Co9S8 (space group Fm-3m) by DFT (r2SCAN) -> mean atomic volume 14 Å³ per atom [measured: volume 14.39 Å³/atom (diffraction)]
L10 NiCu by DFT (r2SCAN) -> mean atomic volume 11 Å³ per atom
In₃AsS₆ (space group P1̄, No. 2) by r²SCAN+rVV10 -> mean atomic volume 22 Å³ per atom
FeNi2Au (space group P4/mmm) by DFT (r2SCAN) -> mean atomic volume 13 Å³ per atom
SnWSe₅ (space group Pca2₁, No. 29) by r²SCAN+rVV10 -> mean atomic volume 28 Å³ per atom
YCrNbO₆ (space group Pc, No. 7) by r²SCAN+U -> mean atomic volume 12 Å³ per atom
InAlSn (space group P3̄m1, No. 164) by DFT (r2SCAN) -> mean atomic volume 23 Å³ per atom
Ti₂OsO₆ (space group P2₁/c, No. 14) by r²SCAN+U -> mean atomic volume 11 Å³ per atom
Ni₆Si₂B (space group P6̄2m, No. 189) by DFT (r2SCAN) -> mean atomic volume 10 Å³ per atom [measured: volume 10.38 Å³/atom (diffraction)]
AgSbO₃ (space group C2/m, No. 12) by DFT (r2SCAN) -> mean atomic volume 14 Å³ per atom [measured: AgSbO3 (Fd-3m): volume 13.44 Å³/atom (298 K, diffraction)]
Sn (space group P6/mmm, No. 191), non-spin-polarized by r²SCAN+U+rVV10 -> mean atomic volume 27 Å³ per atom [measured: Sn (I41/amd): volume 27.06 Å³/atom (298 K, diffraction)]
TaPtTe₃ (space group C2/m, No. 12) by r²SCAN+rVV10 -> mean atomic volume 27 Å³ per atom